DFT results

| crystal | space group | system | lab value | theory | remark | volume [Å³ per atom] |
|---|---|---|---|---|---|---|
| bcc Au | - | - | Au (Fm-3m): volume 16.96 Å³/atom (diffraction) | GGA-PBEsol | doubtful | 17.4 |
| tetragonal ZrWS8 | P422, tetragonal | - | - | PET-OMat-S (machine-learned potential) | - | 19.0 |
| orthorhombic AlTaO4 | Cmmm, orthorhombic | under 6 GPa pressure | AlTaO4 (C2/m) at ambient pressure: volume 11.73 Å³/atom (diffraction) | GGA-PBEsol | - | 10.1 |
| monoclinic SnGe5 | C2/m, monoclinic | under biaxial strain of -0.5% in the (001) plane | - | GFN1-xTB (tight binding) | - | 25.3 |
| tetragonal MgZn3P2S | P4/mmm, tetragonal | - | - | r²SCAN | - | 18.6 |
| orthorhombic KYCuO3 | Imm2, orthorhombic | - | - | GGA-PBEsol | - | 13.1 |
| trigonal AlTaC2 | P3m1, trigonal | - | - | PET-OMat-S (machine-learned potential) | - | 12.2 |
| tetragonal Ba2ZnN2 | I4/mmm, tetragonal | - | volume 22.51 Å³/atom (diffraction) | GGA-PBEsol | - | 21.8 |
| BiAs | R3m | - | - | PW91 | - | 28.9 |
| orthorhombic Ba3Al2Sn2 | Immm, orthorhombic | under biaxial strain of +2.4% in the (001) plane | unstrained Ba3Al2Sn2 (Immm): volume 35.41 Å³/atom (diffraction) | GGA-PBEsol | - | 35.8 |
| L11 NiCu | - | under biaxial strain of -2% in the (0001) plane | - | PET-OMat-S (machine-learned potential) | - | 10.9 |
| hexagonal ZnS | P6_3mc, hexagonal | P63mc starting geometry (form 1) | ZnS (4-layer polytype, P63mc): volume 19.81 Å³/atom (diffraction) | GGA-PBEsol | - | 19.2 |